Computed values

At the DFT-r2SCAN level, Ac4O4Br3Cl (I4mm, no. 107) shows a hole eff. mass (directional harmonic avg.) of 0.847 m₀, a highest Γ-point phonon frequency of the simulation cell of 486.1 cm^-1 and an energy of mixing ΔE_mix (reference states: AcOBr and AcOCl, both in space group P4/nmm) of 4.320 meV per atom.
At the vdW-DF2 level, the point defect I(Se) (site 2 of 4) in Sn2ZrHfSe8 (P-3m1, no. 164) (1 in 24) (remark: doubtful) shows a cell spin magnetic moment of 0.185 μ_B and a maximum atom-resolved spin moment of 0.018 μ_B.
According to DFT-PBEsol, LiBaP (P63/mmc) has an enthalpy of formation of -0.95 eV per atom.
At the DFT-PBEsol level, the (11-20) facet of PtFe5 (R-3m, no. 166) (5.8 Å film) (remark: not the ground state) shows a calculated band-gap energy of 0.00 eV.
At the MACE-MPA-0 (machine-learned potential) level, the point defect V(O)^0 (4-fold site) in ScRbS2O8 (P-3, no. 147) (36-atom cell, from the pure elements) shows an E_form of 2.55 eV.
At the DFT-r2SCAN level, AgRbF2 (R-3m, no. 166) shows a hole eff. mass (directional harmonic avg.) of 4.225 m₀.
According to GAM, the (001) facet of MgCaF4 (C2/c, no. 15) (7.8 Å film) has an electron affinity of 1.39 eV.
At the DFT (LDA) level, Nb2Pt2S7Br (Cm) (far pair) (remark: doubtful: the average over energy may be far from the value at the Fermi level itself, and can even change the other way) shows a DOS within ~0.4 eV of EF of 0.373 states/eV per atom.
At the DFT-r2SCAN level, Li2ThTl2S4 (C2/m) shows a lattice constant a of 15.02 Å, a length of lattice vector b of 4.172 Å and a c lattice constant of 7.509 Å.
According to DFT-PBEsol, TaTiO4 (P21/c, no. 14) has a mean atomic volume of 11.1 Å3/atom.
At the DFT-r2SCAN level, Rh2Pd7 (P-31m) shows a lattice constant a of 4.753 Å, a c lattice constant of 6.731 Å, a ρ_calc of 11.99 g cm⁻³, an average distance from each atom to its closest neighbor of 2.734 Å and a minimum interatomic distance of 2.734 Å.
According to DFT-PBEsol, Ga2AlPAs2 (Imm2) has a lowest Γ-point phonon frequency excluding acoustic modes (imaginary reported as negative) of 79.34 cm^-1.
According to PET-OMat-S (machine-learned potential), Al5Co2Rh2Ru (Cm, no. 8) (remark: without LO-TO splitting) has a highest optical phonon frequency at Γ of 373 cm^-1.
According to DFT-PBEsol, Na3SbCo2O6 (C2/m) has a maximum atom-resolved spin moment of 2.540 μ_B. In the lab, it shows an ordered moment of 1.79 μB (for Co, 1.5 K, neutron powder diffraction).
At the DFT-PBEsol level, the (101) surface of SrLa3Zn2 (P4/mmm) (10.9 Å film) shows a vacuum work function of 3.07 eV.
According to DFT-HSE06, a thin (111)-oriented layer of ZrRb2Br6 (about 12 Å thick (on the ordered crystal's own axes), with K for the outermost Rb) has a VBM depth below vacuum of 7.23 eV.
At the DFT-PBEsol level, RhCoNi2Ag2 (P1) shows a total magnetic moment per atom of 0.58 μ_B/atom.
According to DFT-PBEsol, the (010) facet of Ga2Pd8Ge (Immm, no. 71) (10.5 Å film) has a γ_surf of 1.55 J m-2.
At the GFN1-xTB (tight binding) level, the point defect Pt(Si) in SiN2 (Pa-3, no. 205) (25% Pt) shows a calculated E_gap (HOMO-LUMO) of 1.573 eV.
According to SCAN+rVV10, Sb substituting for S (next to 3 In and 1 Mg) in MgMnIn4S8 (R3m) (1 in 16) (remark: not the ground state; doubtful: the moment doesn't fit the electron count, so bands are partly filled on this k-mesh) has a cell spin magnetic moment of 9.4 μ_B and a maximum atom-resolved spin moment of 4.425 μ_B.
At the DFT-PBEsol level, Cu3La3Sb4 (I-43d, no. 220) shows a calculated maximum gap around the Fermi energy of 0.249 eV and a calculated E_gap (HOMO-LUMO) of 0.249 eV.
According to HSE06+D3(BJ), a free-standing 2D crystal of RhTeBr (P3m1, no. 156) (3 layers) (remark: doubtful) has an electron affinity of 3.78 eV.
According to DFT-r2SCAN, the (100) surface of Pt2Pd8Bi (C2/m) (20.7 Å film) has a DOS within ~0.2 eV of EF of 1.161 states/eV per atom.
According to DFT-PBEsol, Sn6Cu2Au3Co (C2/m, no. 12) has a Debye characteristic temperature from elastic data of 231.2 K.